Calculations on intermetallic PdSn2 in I41/acd, tetragonal with vdW-DF2 yield a mean atomic volume of 25.5 Å³/atom. Experimentally, it has a volume of 21.37 Å³/atom (diffraction).
Calculations on calomel (HgCl) with SCAN yield a mean atomic volume of 28.1 Å³/atom. Experiment gives it a volume of 27.35 Å³/atom (diffraction).
Calculations on rock-salt RbH in Fm-3m with GGA-PBE yield a mean atomic volume of 27.7 Å³/atom. When it is measured, the volume is 27.50 Å³/atom (diffraction).
Calculations on K2WO4 in C2/m with r²SCAN yield a mean atomic volume of 18.3 Å³/atom. Measurements on it find a volume of 18.36 Å³/atom (diffraction).
Calculations on BaSrTi2O6 in Fm-3m with LAK yield a mean atomic volume of 12.6 Å³/atom.
Calculations on orthorhombic ZnSb in Pbca with MS2 yield a mean atomic volume of 23.7 Å³/atom. When it is measured, the volume is 24.41 Å³/atom (diffraction).
With BEEF-vdW, we obtain for intermetallic LaAu in Pnma, orthorhombic a mean atomic volume of 28.6 Å³/atom.
With vdW-DF2, we obtain for the lanthanum nickel oxide LaNiO2 in P4/mmm, tetragonal a mean atomic volume of 14.3 Å³/atom.
Calculations on K3Cr2P3S12 in P21/c, monoclinic with revTPSS (remark: it relaxed far from the starting structure) yield a mean atomic volume of 28.6 Å³/atom. In experiments on K3Cr2P3S12 (P21/c), the volume is 26.15 Å³/atom (diffraction).
Calculations on geikielite (MgTiO3) in R-3, rhombohedral with GGA-PBEsol yield a mean atomic volume of 10.2 Å³/atom. Experiment gives it a volume of 10.26 Å³/atom (diffraction).
With vdW-DF-cx, we obtain for NaBO2 in R-3c, rhombohedral a mean atomic volume of 11.0 Å³/atom. Measurements on it find a volume of 11.08 Å³/atom (diffraction).
Calculations on MoBr3 in Pmmn with B3LYP (remark: it relaxed far from the starting structure) yield a mean atomic volume of 88.7 Å³/atom. In experiments on MoBr3 (Pmmn), the volume is 28.70 Å³/atom (298 K, diffraction).
With r²SCAN, we obtain for zabuyelite (Li2CO3) in C2/c a mean atomic volume of 9.7 Å³/atom. Experimentally, it has a volume of 9.74 Å³/atom (diffraction).
With HSE, we obtain for CdI2-type ZrSe2 a mean atomic volume of 28.1 Å³/atom.
With BEEF-vdW, we obtain for WOCl4 in I4, tetragonal a mean atomic volume of 27.2 Å³/atom. Experiment gives it a volume of 23.94 Å³/atom (diffraction).
Calculations on the barium titanium oxide Ba2TiO4 in P21/c, monoclinic with revTPSS yield a mean atomic volume of 17.7 Å³/atom. As measured, it has a volume of 17.65 Å³/atom (diffraction).
Calculations on NdPt2 in Fd-3m with rVV10 yield a mean atomic volume of 20.4 Å³/atom. As measured, it has a volume of 18.98 Å³/atom (diffraction).
With AM05, we obtain for B19 TiPt in Pmma, orthorhombic a mean atomic volume of 15.0 Å³/atom. Experiment gives TiPt (Pm-3m) a volume of 16.26 Å³/atom (diffraction).
With revTPSS, we obtain for NdGaO3 in Pnma a mean atomic volume of 11.7 Å³/atom. Measurements on it find a volume of 11.44 Å³/atom (diffraction).
Calculations on double perovskite Sr2CaWO6 in P21/c, monoclinic with HSE yield a mean atomic volume of 13.8 Å³/atom. In experiments on it, the volume is 13.84 Å³/atom (293 K, diffraction).
Calculations on the lithium copper titanium sulfide LiCu3TiS4 in P-43m, cubic with PBE+D3 yield a mean atomic volume of 17.6 Å³/atom.
Calculations on the strontium bismuth oxide SrBi2O6 in P-31m, trigonal with r²SCANh yield a mean atomic volume of 15.8 Å³/atom. Measurements on it find a volume of 15.77 Å³/atom (diffraction).
Calculations on CdP4 in P21/c with optB88-vdW yield a mean atomic volume of 21.0 Å³/atom. When it is measured, the volume is 20.67 Å³/atom (diffraction).
Calculations on Yb in Fm-3m, cubic with r²SCANh yield a mean atomic volume of 37.8 Å³/atom. In the lab, Yb (P63/mmc) shows a volume of 41.63 Å³/atom (diffraction).
With RPBE, we obtain for Tl2TeBr6 in P4/mnc (remark: it relaxed far from the starting structure) a mean atomic volume of 43.6 Å³/atom. Experiment gives it a volume of 33.10 Å³/atom (diffraction).
Calculations on the calcium carbide CaC2 in I4/mmm, tetragonal with RPBE yield a mean atomic volume of 16.9 Å³/atom. Experiment gives CaC2 (P-1) a volume of 16.32 Å³/atom (diffraction).
With r²SCAN, we obtain for antifluorite K2Se a mean atomic volume of 37.8 Å³/atom. Measurements on it find a volume of 37.69 Å³/atom (diffraction).
Calculations on spinel ZnCo2O4 with PBE+D3 yield a mean atomic volume of 9.5 Å³/atom.
With vdW-DF3-opt2, we obtain for the ytterbium silver germanide YbAgGe in P-62m, hexagonal a mean atomic volume of 20.4 Å³/atom. In experiments on it, the volume is 19.81 Å³/atom (diffraction).
With LAK, we obtain for Zn2MoO4(SeO3) in P21, monoclinic a mean atomic volume of 14.2 Å³/atom. Experiment gives it a volume of 13.87 Å³/atom (293 K, diffraction).
With RPBE, we obtain for berthierite (FeSb2S4) in Pnma a mean atomic volume of 26.7 Å³/atom. Measurements on it find a volume of 21.65 Å³/atom (diffraction).
Calculations on olivine-type Tm2ZnS4 with r²SCAN yield a mean atomic volume of 23.0 Å³/atom. As measured, it has a volume of 23.21 Å³/atom (diffraction).